At the r2SCAN level, cubic SrPdF6 (No. 225) ((001)-plane biaxial strain: +3%) shows a theoretical density of 3.042 g/cc, a mean nearest-neighbour distance of 1.975 angstrom, a shortest F–neighbor distance in the first coordination shell of 1.909 angstrom, a longest F bond length in the first coordination shell of 1.926 angstrom and an out-of-plane strain normal to (001) of -0.459 %.
At the r2SCAN level, orthorhombic AgCu3 (No. 47) shows a theoretical density of 9.561 g/cc, a mean nearest-neighbour distance of 2.537 angstrom, a lattice parameter a of 2.720 angstrom, a length of lattice vector b of 3.468 angstrom, a lattice parameter c of 5.495 angstrom and an average distance from the Ag site to its 12 nearest neighbors of 2.693 angstrom.
According to r2SCAN, rhombohedral Ti3VO6 (No. 146) has a theoretical density of 4.683 g/cc, a mean nearest-neighbour distance of 1.980 angstrom, a lattice parameter a of 5.063 angstrom, a lattice parameter c of 13.93 angstrom, a V–neighbour distance averaged over the 6 closest atoms of 2.072 angstrom and a Ti–neighbour distance averaged over the 6 closest atoms of 2.025 angstrom.
At the r2SCAN level, monoclinic Y3ZnCd2In6 (No. 12) shows a theoretical density of 7.360 g/cc, a mean nearest-neighbour distance of 3.182 angstrom, a lattice parameter a of 11.11 angstrom, a length of lattice vector b of 6.457 angstrom, a lattice parameter c of 7.839 angstrom and a conventional unit cell angle β of 90.38 deg.
At the r2SCAN level, tetragonal LaZnGa (No. 129) shows a theoretical density of 6.411 g/cc, a mean nearest-neighbour distance of 2.839 angstrom, a lattice parameter a of 4.459 angstrom, a lattice parameter c of 7.140 angstrom and an average distance from the Ga site to its 4 nearest neighbors of 2.694 angstrom.
According to r2SCAN, cubic NiPt3Al8 (No. 221) has a theoretical density of 7.168 g/cc, a mean nearest-neighbour distance of 2.477 angstrom, a lattice parameter a of 5.840 angstrom, a Pt–neighbour distance averaged over the 8 closest atoms of 2.556 angstrom and a Ni–neighbour distance averaged over the 8 closest atoms of 2.451 angstrom.
According to r2SCAN, orthorhombic Nb2WSi6 (No. 21) has a theoretical density of 7.030 g/cc, a mean nearest-neighbour distance of 2.550 angstrom, a lattice parameter a of 4.720 angstrom, a length of lattice vector b of 8.249 angstrom, a lattice parameter c of 6.530 angstrom and an average distance from the Nb site to its 10 nearest neighbors of 2.681 angstrom.
According to r2SCAN, cubic Zr3TaN (No. 221) has a theoretical density of 8.569 g/cc, a mean nearest-neighbour distance of 2.434 angstrom, a lattice parameter a of 4.495 angstrom and an average distance from the Zr site to its 2 nearest neighbors of 2.247 angstrom.
According to r2SCAN, CdHgSe2 (I-42d) has a theoretical density of 6.675 g/cc, a mean nearest-neighbour distance of 2.664 angstrom, a lattice parameter a of 6.161 angstrom, a lattice parameter c of 12.35 angstrom and an average distance from the Se site to its 4 nearest neighbors of 2.670 angstrom.
According to r2SCAN, cubic perovskite caesium calcium chloride has a theoretical density of 2.928 g/cc, a mean nearest-neighbour distance of 2.930 angstrom, a lattice parameter a of 5.411 angstrom and an average distance from the Ca site to its 6 nearest neighbors of 2.705 angstrom. As measured, it has a density of 2.9 g/cm³ and a = 5.399 Å (cubic perovskite, 260 K, neutron powder diffraction).
At the r2SCAN level, monoclinic Ga3AlN2Sb2 (No. 8) shows a theoretical density of 5.234 g/cc, a mean nearest-neighbour distance of 2.075 angstrom, a lattice parameter a of 16.00 angstrom, a length of lattice vector b of 3.117 angstrom, a lattice parameter c of 6.640 angstrom and a conventional unit cell angle β of 103.5 deg.
At the r2SCAN level, tetragonal magnesium gallium selenide (No. 111) shows a theoretical density of 4.480 g/cc, a mean nearest-neighbour distance of 2.450 angstrom, a lattice parameter a of 5.484 angstrom, a lattice parameter c of 5.911 angstrom and an average distance from the Ga site to its 4 nearest neighbors of 2.432 angstrom.
According to r2SCAN, rhombohedral RbIrSe2 (No. 160) has a theoretical density of 7.444 g/cc, a mean nearest-neighbour distance of 2.740 angstrom, a lattice parameter a of 3.888 angstrom, a lattice parameter c of 22.26 angstrom and an average distance from the Rb site to its 16 nearest neighbors of 3.764 angstrom.
According to r2SCAN, rhombohedral Al7P2AsSb4 (No. 160) has a theoretical density of 3.737 g/cc, a mean nearest-neighbour distance of 2.500 angstrom, a lattice parameter a of 4.173 angstrom and an average distance from the Al site to its 4 nearest neighbors of 2.562 angstrom.
At the r2SCAN level, rhombohedral Sn3Pb6Si (No. 160) shows a theoretical density of 7.186 g/cc, a mean nearest-neighbour distance of 2.848 angstrom, a lattice parameter a of 4.722 angstrom, a lattice parameter c of 58.43 angstrom and an average distance from the Pb site to its 4 nearest neighbors of 2.923 angstrom.
At the r2SCAN level, monoclinic Ta2Nb2Pt (No. 8) shows a theoretical density of 14.19 g/cc, a mean nearest-neighbour distance of 2.807 angstrom, a lattice parameter a of 10.11 angstrom, a length of lattice vector b of 3.401 angstrom, a lattice parameter c of 7.145 angstrom and a conventional unit cell angle β of 134.9 deg.